Simulation summary

## HfV2WN4 (Pmm2)
DFT-PBEsol results
density of states within about 0.2 eV of the Fermi energy: 0.407 states/eV per atom
shear modulus (VRH average): 199.4 GPa
VRH Young's modulus: 499.6 GPa
νH: 0.253
polycrystalline longitudinal sound velocity: 7.301 km s⁻¹
vt (polycrystal): 4.201 km s⁻¹

## ScPdAgZn (F-43m)
DFT-r2SCAN results
density of states within about 0.2 eV of the Fermi energy: 0.504 states/eV per atom
average electron speed at the Fermi level: 6.474 10⁵ m/s
directionally averaged bare plasma frequency: 6.043 eV
ρ0λ averaged over transport directions: 9.379 10⁻¹⁶ Ω m²

## LaNi3Ag2 (Cmmm), on the lattice of LaNi3Cu2
SG4 results
density of states within about 0.2 eV of the Fermi energy: 0.546 states/eV per atom

## 1T-platinum diselenide (P-3m1), [11-20] axis strained uniaxially by +1.5%
HSE06+D3(BJ) results
remark: doubtful: it relaxed to a cell whose proportions differ from the given one's by over 8%
density of states within about 0.2 eV of the Fermi energy: 0.179 states/eV per atom
average electron speed at the Fermi level: 3.972 10⁵ m/s
strain energy per atom: 2.106 meV/atom
uniaxial normal stress (compression negative): 2.352 GPa

## TiTaAl4 (Amm2)
DFT (LDA) results
density of states within about 0.2 eV of the Fermi energy: 0.413 states/eV per atom

## Mg6Pd2Zn (P-3m1)
DFT-PBEsol results
density of states within about 0.2 eV of the Fermi energy: 0.297 states/eV per atom
shear modulus (VRH average): 28.96 GPa
VRH Young's modulus: 75.63 GPa
elastic modulus C11: 123.8 GPa
elastic modulus C12: 53.40 GPa
elastic modulus C13: 26.53 GPa

## SrAgZn (P4/nmm)
r2SCAN+rVV10 results
density of states within about 0.2 eV of the Fermi energy: 0.556 states/eV per atom

## AgSb3 (P4/mmm)
HSEsol+SOC results
density of states within about 0.2 eV of the Fermi energy: 0.328 states/eV per atom
average electron speed at the Fermi level: 11.67 10⁵ m/s

## cadmium oxide (CdO) (Fm-3m), +2.4% biaxial (001) strain at constant perpendicular cell length
DFT-r2SCAN results
density of states within about 0.2 eV of the Fermi energy: 0.062 states/eV per atom
strain energy per atom: 14.18 meV/atom
average in-plane stress (σxx + σyy)/2 (tensile > 0): 6.755 GPa

## RuRh3Al4 (P4/mmm), lattice fixed to that of RuCo3Al4
DFT-HSE06 results
density of states within about 0.2 eV of the Fermi energy: 0.125 states/eV per atom

## hcp nickel
HSE12 results
density of states within about 0.2 eV of the Fermi energy: 0.276 states/eV per atom
electron spin polarization in an energy window around EF: -18.31 %
maximum spin magnetic moment on a single atom: 1.002 μB
experimental value: Ni (Fm-3m): ordered moment 0.62 μB (for Ni, neutron scattering)

## PtRh4Ti5 (P4/mmm)
DFT-HSE06 results
density of states within about 0.2 eV of the Fermi energy: 0.827 states/eV per atom